Computed values

compound; space group; case; method; remark; result; expt.
K2NaPO4; I-4; -; DFT (LDA); -; atomic volume 14 A^3/atom; -
SrPtO3; Imma; +2% biaxial strain in the (100) plane; DFT-PBEsol; without LO-TO splitting; highest Γ-point phonon frequency 602 cm^-1; -
monoclinic Lu2O3; C2/m; -; LC-ωPBE; -; calculated E_g 11.0 eV; Lu2O3 (cubic, Ia-3): band gap 5.8 eV
WZr3C4; Amm2; -; DFT (r2SCAN); -; lowest zone-center optical phonon frequency (negative if imaginary) 97.91 cm^-1; -
CaZn2SO6; R-3; -; r²SCAN+D3(BJ); without LO-TO splitting; highest Γ-point phonon frequency 743 cm^-1; -
InAl3SbAs3; P3m1; -3% biaxial strain in the (10-10) plane; PET-OMat-S (machine-learned potential); without LO-TO splitting; highest Γ-point phonon frequency 373 cm^-1; -
Li2MgGeS2Se2; C2; -; PET-OMAD-S (machine-learned potential); without LO-TO splitting; highest Γ-point phonon frequency 392 cm^-1; -
GaP; P-6m2; -; DFT (LDA); -; atomic volume 17 A^3/atom; GaP (F-43m): volume 20.24 Å³/atom (diffraction)
TiRu2RhAl2; Cmmm; -; r²SCAN+SOC; -; average DOS within approximately ±0.2 eV of the Fermi level 0.358 states/eV per atom; -
Cs2Se; Fdd2; -; PET-OMat-S (machine-learned potential); -; atomic volume 51 A^3/atom; -
ZnCd5Te6; P31m; -; DFT (r2SCAN); -; formation energy from the elements -0.6 eV per atom; -
Na2AgScCl6; R-3; -; BEEF-vdW; -; atomic volume 26 A^3/atom; -
HfZrCo4; F-43m; -; DFT-PBEsol; -; bulk elastic modulus 214 GPa; -
Mo3As; Pm-3n; -; DFT (r2SCAN); without LO-TO splitting; highest Γ-point phonon frequency 282 cm^-1; -
Ni3PdTl8; Pm-3m; -; hybrid DFT (HSE06); -; formation energy from the elements 0.1 eV per atom; -
MnFe2Ni3; P4/mmm; -; vdW-DF-C09; -; "average DOS within approximately ±0.2 eV of the Fermi level 1.022 states/eV per atom; spin polarisation in the vicinity of the Fermi level -64.61 %; highest spin moment of any atom 3.249 μ_B"; -